Calculated properties

## L12 Pd3Fe
PBE results
net spin moment: 1.09 μB/atom
lab value: saturation moment per atom = 1.09 μB (experimental moment per formula unit)

## CoFe (space group No. 166)
PW91 results
net spin moment: 2.01 μB/atom
lab value: CoFe (ordered CsCl type, Pm-3m): saturation moment per atom = 2.5 μB (298 K, atomically ordered, approximate value)

## CsCl-type CoSi (space group Pm-3m), at 1.5 GPa
PBEsol results
net spin moment: 0.21 μB/atom

## BiNiPbO5 (space group C2/m)
PBE+U results
net spin moment: 0.23 μB/atom